{"formula": "LaVO4", "sg": "P3121", "observed": "LaVO4 (P21/c): volume = 13.91 Å³/atom (diffraction)", "xc": "r²SCAN", "volume [Å³ per atom]": 17.7}
{"formula": "AcCuNb2O7", "sg": "P4/mmm", "xc": "r²SCAN", "volume [Å³ per atom]": 16.4}
{"formula": "BaTeO3", "sg": "P213", "observed": "BaTeO3 (P21/m): volume = 18.76 Å³/atom (diffraction)", "xc": "GGA-PBE", "volume [Å³ per atom]": 21.0}
{"formula": "Cr5O8", "sg": "F-43m", "xc": "r²SCAN", "volume [Å³ per atom]": 10.7}